Computed values

According to r2SCAN, SrZrP2O8 (space group P-3) (remark: without LO-TO splitting) has an ω$_{max}$(Γ) of 1198 cm-1.
At the GFN1-xTB (tight binding) level, ZrSe$_{2}$ (zirconium diselenide) (space group R3m, #160) (remark: doubtful: it relaxed to a cell whose proportions differ from the given one's by over 8%; without LO-TO splitting) shows an ω$_{max}$(Γ) of 207 cm-1.
According to r2SCAN, chalcopyrite zinc germanium phosphide (space group I$\bar{4}$2d, #122) (remark: without LO-TO splitting) has an ω$_{max}$(Γ) of 394 cm-1. In experiments on ZnGeP2 (I-42d), the highest zone-centre phonon is 399 cm⁻¹ (optical phonon spectroscopy).
According to PBEsol, CdF$_{6}$Tl$_{2}$Zn (space group P4/mmm, #123) (+2.4% (001) biaxial strain) (remark: without LO-TO splitting) has an ω$_{max}$(Γ) of 488 cm-1.